Simulation summary

Na4GaAl2Si3O12Br in Cc / HSE06 / theoretical bandgap energy: 5.9 eV
AgZnMn4Se8 in F-43m / r2SCAN / theoretical bandgap energy: 0.0 eV
AgHg2GaS4 in I-42m / HSE06 / theoretical bandgap energy: 1.2 eV
YAgF4 in P4/mmm / PBE0 / theoretical bandgap energy: 5.5 eV
Ag2HgGeSeS3 in Pmn21 / HSE06 / theoretical bandgap energy: 1.1 eV
ZnHfN2 in P3m1 / an optimally tuned hybrid with spin-orbit coupling / theoretical bandgap energy: 3.3 eV
CdZnSeS in R3m / HSE06+D3 / theoretical bandgap energy: 1.7 eV; vs measured: Cd0.5Zn0.5S0.5Se0.5 (wurtzite, P63mc): band gap 2.43 eV (film, 300 K, optical transmission)
DyRuB2 in Pnma / r2SCAN (remark: 4f levels left out) / theoretical bandgap energy: 0.0 eV
Hf3SnO8 in P2 / HSE06 / theoretical bandgap energy: 5.5 eV
TlNbO4 in C2/c / HSE06 / theoretical bandgap energy: 3.1 eV
K2ZnSi2O6 in C2221 / r2SCAN / theoretical bandgap energy: 4.7 eV
BaCdGeTe4 in Ama2 / HSE06 / theoretical bandgap energy: 1.2 eV